{"formula": "Sc3As2Se", "sg": "P63/mmc", "case": "+3% uniaxial strain along [0001]", "xc": "HSE06", "theoretical band gap [eV]": 0.0}
{"formula": "orthorhombic barium magnesium fluoride", "sg": "Cmcm, no. 63", "case": "+3% strain applied along the [010] axis", "xc": "PBEsol", "theoretical band gap [eV]": 6.8, "measured": "unstrained BaMgF4 (Cmc21): optical gap = 9.5 eV (absorption onset from transmission and excitation spectra)"}
{"formula": "Cs2MgPbP2", "sg": "P-4m2", "case": "on the lattice of Cs2MgCdP2", "xc": "N12-SX", "theoretical band gap [eV]": 0.0}
{"formula": "trigonal TiZrTaSe6", "sg": "P3m1, no. 156", "case": "under biaxial strain of +3% in the (0001) plane, other dimensions fixed", "xc": "GAM", "theoretical band gap [eV]": 0.0}
{"formula": "tetragonal SbPS", "sg": "P4/nmm, no. 129", "xc": "HSE12", "theoretical band gap [eV]": 0.0}
{"formula": "monoclinic CaTeF6", "sg": "C2/m, no. 12", "xc": "HSE06", "theoretical band gap [eV]": 5.7}
{"formula": "tetragonal KAu2P", "sg": "I-42d, no. 122", "case": "-0.75% biaxial strain parallel to (001)", "xc": "TPSS", "theoretical band gap [eV]": 0.8}
{"formula": "hexagonal lanthanum oxide", "case": "-1% biaxial strain parallel to (11-20)", "xc": "PBE0@PBE", "theoretical band gap [eV]": 6.4, "measured": "unstrained La2O3 (P-3m1): band gap = 6.0 eV (approximate)"}
{"formula": "hexagonal CoAl6Ge2", "sg": "P-62m, no. 189", "case": "P-62m configuration, 42% heteroatomic pairs", "xc": "HSE06", "theoretical band gap [eV]": 0.0}
{"formula": "tetragonal LaPtBiO", "sg": "P4/nmm, no. 129", "xc": "LAK", "theoretical band gap [eV]": 0.0}
{"formula": "BaAl4O7", "sg": "C2/c", "case": "+3.6% uniaxial strain along [001], other dimensions held", "xc": "mBJ", "theoretical band gap [eV]": 6.0}
{"formula": "KNaBeGeI6", "sg": "R3", "xc": "revM06", "theoretical band gap [eV]": 5.3}
{"formula": "orthorhombic C5BCl2MnO5", "sg": "Fdd2, no. 43", "case": "under 2 GPa pressure", "xc": "r2SCAN0", "theoretical band gap [eV]": 6.0}
{"formula": "NiCr2S4", "sg": "C2/m", "xc": "r2SCAN", "theoretical band gap [eV]": 0.0}
{"formula": "hexagonal Na3Ba3As2Bi", "sg": "P-62m, no. 189", "case": "under 4.5 GPa pressure", "xc": "BEEF-vdW", "theoretical band gap [eV]": 0.8}
{"formula": "SiS2", "sg": "I4/mcm", "xc": "HSE06+D3", "theoretical band gap [eV]": 4.2}
{"formula": "tetragonal Rh8Ge", "sg": "I4/mmm, no. 139", "xc": "HSE12", "theoretical band gap [eV]": 0.0}
{"formula": "trigonal CdCu7O8", "sg": "P3m1, no. 156", "xc": "PBEsol", "theoretical band gap [eV]": 0.0}
{"formula": "trigonal Ba6NiCu", "sg": "P-31c, no. 163", "xc": "HSE06", "theoretical band gap [eV]": 0.0}
{"formula": "trigonal Hf4TiNbN6", "sg": "P3m1, no. 156", "case": "shear strain of +1.8% between the [0001] and [1-100] directions", "xc": "PBEsol", "theoretical band gap [eV]": 0.0}
{"formula": "monoclinic PdNb2S6", "sg": "C2/m, no. 12", "case": "+1.2% biaxial strain parallel to (010)", "xc": "r2SCAN+D3(BJ)", "theoretical band gap [eV]": 0.0}
{"formula": "tetragonal GST124", "sg": "I-4m2, no. 119", "xc": "HISS", "theoretical band gap [eV]": 0.0}
{"formula": "orthorhombic RuPd3Ir2Si3", "sg": "Amm2, no. 38", "xc": "HSE06", "theoretical band gap [eV]": 0.0}
{"formula": "trigonal VPt3Se6Te2", "sg": "P3m1, no. 156", "xc": "rev-vdW-DF2", "theoretical band gap [eV]": 0.0}